{"compound": "monoclinic Mg3Zn2O5", "space_group": "C2/m, #12", "system": "substitutional Al on the Zn site (Al_{Zn}), 1-in-6 replacement", "method": "DFT-PBEsol", "theoretical widest DOS gap near the Fermi level EF [eV]": 2.475, "theoretical HOMO-LUMO energy gap ΔEHL [eV]": 0.000}
{"compound": "hexagonal GaSe (gallium selenide)", "space_group": "P-6m2, #187", "system": "two-dimensional crystal, 1L nanosheet", "method": "HSE06@PBE", "EA [eV]": 3.43, "experimental value": "GaSe (phase not stated): electron affinity 3.35 eV"}
{"compound": "(11-20)-oriented rhombohedral CoAl3 surface", "space_group": "R-3m, #166", "system": "t_film = 4.2 Å", "method": "DFT (LDA)", "workfunction [eV]": 4.08}
{"compound": "hexagonal WSSe", "space_group": "P-6m2, #187", "system": "substitutional Cr on the W site (Cr_{W}) (next to 6 Se), 1-in-12 replacement", "method": "PBE+D3(BJ)", "remark": "doubtful", "ΔE_sub [eV]": 0.24}
{"compound": "monoclinic Ir2MoWO10", "space_group": "Cm, #8", "method": "PET-MAD-S 1.6 (machine-learned potential)", "volume [Å^3/atom]": 13.0}
{"compound": "cubic CaPt3O4", "space_group": "Pm-3n, #223", "method": "DFT-PBE", "unit-cell parameter a [Å]": 5.855, "ρ_calc [g/cm^3]": 11.40, "average nearest-neighbor distance [Å]": 2.128, "mean bond length at the Ca site for 8-fold coordination [Å]": 2.535}
{"compound": "AuAg9InSn", "space_group": "Pm", "method": "DFT-PBEsol", "unit-cell parameter a [Å]": 5.832, "b lattice parameter [Å]": 4.106, "lattice constant c [Å]": 9.209}
{"compound": "GaP", "space_group": "P3m1", "method": "DFT (LDA)", "theoretical widest DOS gap near the Fermi level EF [eV]": 1.254, "theoretical HOMO-LUMO energy gap ΔEHL [eV]": 1.254, "experimental value": "GaP (zincblende, F-43m): band gap 2.3 eV (300 K)"}
{"compound": "monoclinic MgInAl10", "space_group": "C2/m, #12", "method": "DFT (r2SCAN)", "DOS within ~0.4 eV of EF [states/eV per atom]": 0.354}
{"compound": "Al", "space_group": "Fm-3m", "method": "PET-MAD-S 1.6 (machine-learned potential)", "volume [Å^3/atom]": 15.9, "experimental value": "volume 16.60 Å³/atom (diffraction)"}
{"compound": "monoclinic SnSSe", "space_group": "C2/m, #12", "system": "two-dimensional crystal, 2L", "method": "HSE06@PBE", "EA [eV]": 5.07}
{"compound": "(100)-oriented tetragonal PbSbO2Br surface", "space_group": "I4mm, #107", "system": "t_film = 3.9 Å", "method": "HSE06@PBE", "VBM depth below vacuum [eV]": 6.44}
{"compound": "monoclinic H4FeMnO4", "space_group": "P2/m, #10", "method": "hybrid DFT (HSE06)", "remark": "not the ground state", "theoretical widest DOS gap near the Fermi level EF [eV]": 2.481, "theoretical HOMO-LUMO energy gap ΔEHL [eV]": 2.481, "largest local magnetic moment (spin contribution) [Bohr magnetons]": 4.316}
{"compound": "monoclinic AlIn7P6As2", "space_group": "C2, #5", "method": "DFT-PBE", "ρ_calc [g/cm^3]": 4.591, "average nearest-neighbor distance [Å]": 2.536, "unit-cell parameter a [Å]": 24.52, "b lattice parameter [Å]": 5.954, "lattice constant c [Å]": 5.956, "∠(a, c) of the conventional cell [°]": 104.0}
{"compound": "(110)-oriented chalcopyrite CuBS2 surface", "system": "t_film = 5.3 Å", "method": "DFT-PBE", "average nearest-neighbor distance [Å]": 1.962, "separation of the film's two opposite outermost atomic planes [Å]": 4.365, "minimum interatomic distance [Å]": 1.794}
{"compound": "trigonal Si6Sn3Ge2C", "space_group": "P3, #143", "method": "PET-MAD-S 1.6 (machine-learned potential)", "volume [Å^3/atom]": 21.6}
{"compound": "(100)-oriented monoclinic LiAg3Cl4 surface", "space_group": "C2/m, #12", "system": "t_film = 19.1 Å", "method": "LDA (VWN)", "remark": "doubtful: it includes the strain energy of another functional's geometry", "surface energy [J m⁻²]": 0.25}
{"compound": "monoclinic Ge3Si3N8", "space_group": "C2, #5", "method": "DFT-PBE", "theoretical widest DOS gap near the Fermi level EF [eV]": 2.998, "theoretical HOMO-LUMO energy gap ΔEHL [eV]": 2.998}
{"compound": "rhombohedral NaYF4 (sodium yttrium fluoride)", "space_group": "R-3m, #166", "system": "(11-20) facet, t_film = 5.9 Å", "method": "PET-MAD-S 1.6 (machine-learned potential)", "surface energy [J m⁻²]": 0.67}
{"compound": "rhombohedral MgScGaO4", "space_group": "R3m, #160", "method": "DFT (LDA)", "theoretical widest DOS gap near the Fermi level EF [eV]": 2.928, "theoretical HOMO-LUMO energy gap ΔEHL [eV]": 2.928}
{"compound": "rhombohedral Be2PI", "space_group": "R3m, #160", "system": "two-dimensional crystal, 3L", "method": "hybrid DFT (HSE06)", "remark": "doubtful", "EA [eV]": 5.54}
{"compound": "GeBi2I2", "space_group": "R-3m", "method": "PBE+D3(BJ)", "volume [Å^3/atom]": 33.5}
{"compound": "CsKH2F4", "space_group": "I422", "system": "(100) surface, 5.9 Å film", "method": "DFT-PBEsol", "remark": "doubtful: the cells may differ in a second way, such as a distortion that only some of them made, so their differences needn't come from the stated change", "EA [eV]": 1.19}
{"compound": "Nb", "space_group": "Im-3m", "system": "(111) surface, 8.6 Å film", "method": "DFT-PBE", "workfunction [eV]": 3.75, "experimental value": "work function 3.88 eV (bcc, single crystal, (111) face, thermionic emission)"}
{"compound": "rhombohedral Na2TaNbS6", "space_group": "R3, #146", "method": "PET-OMat-S (machine-learned potential)", "volume [Å^3/atom]": 23.4}
{"compound": "(001)-oriented orthorhombic SbTe2I surface", "space_group": "Pmma, #51", "system": "t_film = 11.3 Å", "method": "DFT (r2SCAN)", "workfunction [eV]": 5.06}
{"compound": "orthorhombic W3MoS8", "space_group": "Imm2, #44", "system": "substitutional Fe on the Mo site (Fe_{Mo}), 1-in-4 replacement", "method": "PBE+D3(BJ)", "theoretical HOMO-LUMO energy gap ΔEHL [eV]": 0.176}
{"compound": "TiSnSe4", "space_group": "P2/m", "system": "sheet, 4 layers", "method": "DFT (LDA)", "cleavage energy [J m⁻²]": 0.28}
{"compound": "tetragonal TiCo2InN", "space_group": "P4/mmm, #123", "method": "DFT (r2SCAN)", "theoretical VBM–CBM gap [eV]": 0.00}
{"compound": "niobium indium carbide MAX phase", "space_group": "P63/mmc, #194", "system": "substitutional Cd on the In site (Cd_{In}), 25% Cd doping", "method": "DFT-PBEsol", "DOS within ~0.4 eV of EF [states/eV per atom]": 0.411}
{"compound": "(100)-oriented orthorhombic PdNiGe surface", "space_group": "Pmn21, #31", "system": "t_film = 5.9 Å", "method": "DFT-PBEsol", "workfunction [eV]": 4.78}
{"compound": "(100)-oriented t-zirconia surface", "system": "t_film = 7.2 Å", "method": "DFT-PBE", "theoretical VBM–CBM gap [eV]": 3.54, "experimental value": "bulk ZrO2 (tetragonal, P42/nmc): band gap 5.8 eV"}